Simulation summary

According to r2SCAN meta-GGA, LiAgSe (F-43m, No. 216) (remark: without LO-TO splitting) has an ω_max(Γ) of 216 cm⁻¹.

According to SevenNet-0 (machine-learned potential), TiGa2Al3 (P-4m2, No. 115) (remark: without LO-TO splitting) has an ω_max(Γ) of 281 cm⁻¹.

According to r2SCAN meta-GGA, Li3NbTe4 (P-43m, No. 215) (remark: without LO-TO splitting) has an ω_max(Γ) of 361 cm⁻¹.

According to r2SCAN meta-GGA, BaPdZn2Sn (Imm2, No. 44) (pressurized to 2 GPa) (remark: without LO-TO splitting) has an ω_max(Γ) of 185 cm⁻¹.

At the PET-OMat-S (machine-learned potential) level, WRhPtNi (I-4m2, No. 119) (remark: without LO-TO splitting) shows an ω_max(Γ) of 220 cm⁻¹.

According to HSE06 hybrid DFT, Ba2As (I4/mmm, No. 139) (biaxial ε_∥ = +3%, (100) plane) (remark: without LO-TO splitting) has an ω_max(Γ) of 123 cm⁻¹.

According to optB88-vdW, YCoP2 (I-4m2, No. 119) (remark: without LO-TO splitting) has an ω_max(Γ) of 378 cm⁻¹.

According to r2SCAN meta-GGA, Cd3MgSe2Te2 (P3m1, No. 156) (remark: without LO-TO splitting) has an ω_max(Γ) of 271 cm⁻¹.

At the PET-OMat-S (machine-learned potential) level, Ti3Mo2Zn (P4/mmm, No. 123) (remark: without LO-TO splitting) shows an ω_max(Γ) of 278 cm⁻¹.

According to BEEF-vdW, ScAu2Ga (Fm-3m, No. 225) (remark: without LO-TO splitting) has an ω_max(Γ) of 176 cm⁻¹.

At the DFT (PBEsol) level, ilmenite-type MgTiO3 (remark: without LO-TO splitting) shows an ω_max(Γ) of 702 cm⁻¹. When MgTiO3 (R-3) is measured, the highest zone-centre phonon is 714 cm⁻¹ (powder, 293 K, Raman spectroscopy).

At the PET-OMat-S+D3(BJ) (machine-learned potential) level, In2Ga2SSe3 (Pm, No. 6) (remark: without LO-TO splitting) shows an ω_max(Γ) of 286 cm⁻¹.